Within PBEsol+DMFT, Mn2AlB2 MAB phase in Cmmm (-1% uniaxial strain along [100]) is found to have a largest screened d-shell local moment in the paramagnetic phase of 0.493 μB, a largest instantaneous d-shell moment m_inst of 1.870 μB and a quasiparticle mass enhancement factor m*/m_b of 1.643.
Al₂In₃P₅ in I4̄m2 was studied in DFT (PBEsol) (remark: without LO-TO splitting), where its top zone-centre optical mode equals 423 1/cm.
wurtzite BAs (at 12 GPa) was studied in DFT (r2SCAN), where its calculated min. direct gap equals 2.821 eV. Measurements on BAs (F-43m) at ambient pressure find a smallest direct gap of 4.12 eV (298 K, ellipsometry).
Within hybrid DFT (HSE06), Ag₃Pd₂ in C2/m is found to have a volume per atom of 16.5 Å³ per atom.
SrZn2In in F-43m was studied in PET-OMAD-S (machine-learned potential), where its volume per atom equals 22.2 Å³ per atom.
Within DFT (r2SCAN), Au2In in Cmc21 is found to have an E_form of -0.19 eV per atom.
V2Mn3Al in Cmmm (+0.8% uniaxial strain along [100]) was studied in DFT (r2SCAN) (remark: doubtful), where its frequency of the lowest Γ-point optical mode (negative values denote imaginary frequencies) equals 127.1 1/cm.
Al₂Ru₄WTi in P4/mmm was studied in hybrid DFT (HSE06), where its calculated bandgap energy equals 0.00 eV.
Within DFT (r2SCAN), RbAlTe2 in C2/c is found to have a ⟨d_NN⟩ (Rb site, 8-fold coordination) of 3.964 Å.
B1 PbTe was studied in PET-MAD-S 1.6 (machine-learned potential), where its volume per atom equals 35.1 Å³ per atom. In experiments on it, the volume is 33.73 Å³/atom (diffraction).
Within PET-OMAD-S (machine-learned potential), AuPd₂Sr in R3̄m (remark: without LO-TO splitting) is found to have a top zone-centre optical mode of 185 1/cm.
Within DFT (r2SCAN), AgSrSi₃ in I4mm (-1.2% biaxial strain in the (110) plane) is found to have a mean density of states in a window of roughly ±0.2 eV centred on E_F of 0.227 states/eV per atom, a strain energy of 2.154 meV per atom and an average of the two in-plane principal stresses (tension taken as positive) of -1.498 GPa.
LiPd₂Pt in P4/mmm was studied in HSEsol, where its elastic modulus C13 equals 155.7 GPa, its elastic modulus C33 equals 225.8 GPa, its elastic modulus C44 equals 93.50 GPa, its Hill-averaged Poisson ratio equals 0.343, its polycrystalline longitudinal sound velocity equals 4.399 km s⁻¹ and its transverse sound velocity v_t of the polycrystalline aggregate equals 2.148 km s⁻¹.
NiP in Cmcm was studied in DFT (PBEsol) (remark: without LO-TO splitting), where its top zone-centre optical mode equals 313 1/cm.
K2NaTa3O9 in P-3m1 was studied in mBJ, where its calculated bandgap energy equals 3.60 eV.
Within SevenNet-0 (machine-learned potential), Ag₃PO₄ in I4̄2m (remark: without LO-TO splitting) is found to have a top zone-centre optical mode of 879 1/cm.
Within PET-MAD-S 1.6 (machine-learned potential), Pb5C4Ge in I-4 is found to have a bulk modulus B_0 of 71 GPa.
Within PET-MAD-S 1.6+D3(BJ) (machine-learned potential), HgZn3S3Te in R3m (-1.6% uniaxial strain along [1-100]) (remark: without LO-TO splitting) is found to have a top zone-centre optical mode of 328 1/cm.
Ge₅C₃ in Cm (+2% biaxial strain in the (001) plane) was studied in hybrid DFT (HSE06), where its volume per atom equals 14.6 Å³ per atom.
Within DFT (PBEsol), Mo₄W₃Ta in Pmm2 is found to have a volume per atom of 16.0 Å³ per atom.
Within rSCAN, L10 MnIr (+1.8% shear strain between [110] and [001]) is found to have a net magnetization of 0.00 μB per atom.
ZnNiBaF₆ in P312 was studied in PBEsol+U (remark: without LO-TO splitting), where its top zone-centre optical mode equals 451 1/cm.
Within DFT (PBEsol), Lu₄Te₃SeS₃ in C2 (remark: doubtful) is found to have a hole eff. mass (directional harmonic avg.) of 0.515 m₀.
Within DFT (PBEsol), Nb₂CuO₆ in P1̄ (remark: not the ground state) is found to have a bulk modulus B_0 of 106 GPa.